[LDA] TaNbCN [Pmm2], (100) surface, 7.8 Å film: calculated E_gap = 0.00 eV
[rev-vdW-DF2] InB2N3 [P63/mcm]: calculated E_gap = 2.32 eV
[GW (G0W0 from LDA)] CdCl2 [P-4m2]: calculated E_gap = 5.15 eV; vs lab value: CdCl2 (phase not stated): band gap = 6.7 eV (35 K, approximate, onset of interband transition above exciton peak, reflectance)
[PBE+D3] CdSnO3, (0001) film, about 15 Å thick (on the ordered crystal's own axes): calculated E_gap = 1.64 eV
[PBEsol] SrTeO3 [P21/m] (remark: doubtful): calculated E_gap = 1.54 eV
[GW (G0W0 from PBE)] indium aluminum phosphide InAlP₂ [Cm]: calculated E_gap = 2.23 eV; vs lab value: In0.5Al0.5P (zincblende random alloy, F-43m): smallest direct gap = 2.6 eV (film, low-temperature optical absorption)
[HSE06@PBE] hafnium zirconium oxide HfZrO₄ [Pc]: calculated E_gap = 5.95 eV
[HSE06] alpha-cristobalite-like CO₂ (001), 4.2 Å slab: calculated E_gap = 7.47 eV